DFT results

AsSeI (P21/c) by r2SCAN+rVV10 => density 5.17 g/cm³, energy above competing phases -21 meV/atom, cohesive energy 2.59 eV/atom
cesium telluride (Cs2Te) (Pnma) by DD-r2SCANH with spin-orbit coupling => theoretical band gap 3.4 eV [observed: band gap = 3.3 eV]
PSI3 (P21/m) by r2SCAN+D4 => theoretical least direct gap 1.70 eV
NaRb5Se3 (Amm2) by r2SCAN+rVV10 => formation energy -1.3 eV/atom
YPaW2N6 (Imm2) by r2SCAN => volume 12 Å³/atom
chromium diboride (CrB2) (P63/mmc) by r2SCAN => bulk modulus 287 GPa [observed: CrB2 (P6/mmm): bulk modulus = 230 GPa (powder, high-pressure X-ray diffraction)]
U5CN3 (R3m) by r2SCAN => theoretical band gap 0.0 eV
rocksalt-derived NbMg2N3 (C2/m), compare: structure by PBEsol against the same structure => energy in PBEsol above the lower structure in its try's report -12 meV per atom
CuCsO2 (Cmcm) by r2SCAN+rVV10 => formation energy -1.2 eV/atom
Mn4Co4SiP3 (Pm) by r2SCAN => magnetic moment 1.1 μB/atom
PtPdCo6 (Pmma) by r2SCAN => largest atomic moment 2.05 μB, magnetisation 1.46 T, size of the spin polarisation at Fermi level 41 %, lead of parallel spins over the best other order 96 meV per magnetic atom
AgLuPbF6 (P-62c) by PBE0 => formation energy -2.9 eV/atom